Computed values

When the (001) surface of Al (Fm-3m) is measured, the work function is 4.41 eV (fcc, (001) face). When the (001) surface of cubic aluminum (No. 225) (thickness t = 10.0 Å) is calculated with optB88-vdW, the work function is 4.4 eV.
When orthorhombic ordered Sn0.2Si0.8C (No. 44) is calculated with GFN1-xTB (tight binding), the calculated widest gap near the Fermi level is 1.808 eV and the calculated gap between filled and empty levels is 1.808 eV.
We ran r2SCAN on substitutional Ge on the Ga site in orthorhombic copper gallium disulfide (No. 31) (12.5% Ge doping) and found that its lattice constant a is 3.833 Å, its lattice constant b is 7.480 Å, its lattice constant c is 5.332 Å, its mean distance from the doped site to its 4 nearest neighbours is 2.553 Å and its change in volume per atom is 1.670 %.
When the (010) surface of orthorhombic TiGeO4 (No. 65) (thickness t = 13.0 Å) is calculated with r2SCAN, the surface energy is 1.1 J/m².
When substitutional Pb on the Sc site (site 1 of 2) in rhombohedral GaSc3O6 (No. 148) (on 1 of 12 sublattice sites) is calculated with r²SCAN+rVV10, the calculated widest gap near the Fermi level is 2.181 eV and the calculated gap between filled and empty levels is 0.405 eV.
Experiment gives bulk Cd0.5Zn0.5Se (alloy, F-43m) a band gap of 2.1 eV (experimental value quoted from Adachi's 2009 compilation). We ran HSE06@PBE on the (11-20) surface of trigonal ordered Cd0.5Zn0.5Se (No. 156) (thickness t = 8.3 Å) and found that its calculated band gap is 2.7 eV.
When zinc-blende Sn0.5Ge0.5 is calculated with PET-OMat-S (machine-learned potential), the volume is 30 Å³ per atom.
Measurements on VC (Fm-3m) find a work function of 3.85 eV (298 K). When the (001) surface of cubic vanadium monocarbide (thickness t = 16.5 Å) is calculated with PBEsol, the work function is 4.3 eV.
When the (001) surface of cubic yttrium dodecaboride (No. 225) (thickness t = 11.2 Å) is calculated with r2SCAN (remark: doubtful: it includes the strain energy of another functional's geometry), the surface energy is 3.9 J/m².
When substitutional Ga on the Ge site (site 4 of 5) in trigonal ordered Sn0.25Ge0.625Si0.125 (No. 156) (20% Ga doping) is calculated with revTPSS, the calculated gap between filled and empty levels is 0.000 eV.
When a sheet of Hf3Se5S (P31m) (2 layers) is calculated with rev-vdW-DF2, the calculated band gap is 0.6 eV.
When monoclinic CoNiBr4 (No. 10) is calculated with PET-OMat-S (machine-learned potential) (remark: doubtful: it includes the strain energy of another functional's geometry), the formation energy is -0.5 eV per atom.
We ran MACE-MPA-0 (machine-learned potential) on rhombohedral Li2TaNbO6 (No. 146) and found that its elastic constant C44 is 64.16 GPa, its Poisson's ratio (Hill average) is 0.235, its longitudinal speed of sound in a polycrystal is 5.838 km/s, its transverse speed of sound in a polycrystal is 3.436 km/s and its elastic Debye temperature is 510.2 K.
We ran PBE+D3(BJ) on a sheet of Hf4TiSe10 (C2/m) (2 layers) and found that its ionization potential is 5.3 eV.
We ran r²SCAN+D4 on a neutral Te-site vacancy (next to 1 Cd and 3 Hg) in trigonal ordered Cd0.5Hg0.5Te (No. 156) (36-atom cell, chemical potentials of the pure elements) (remark: doubtful: it includes the strain energy of another functional's geometry) and found that its formation energy is 2.4 eV.
We ran PBEsol on the (100) surface of tetragonal lithium iron arsenide (No. 129) (thickness t = 9.3 Å) (remark: doubtful) and found that its calculated band gap is 0.0 eV.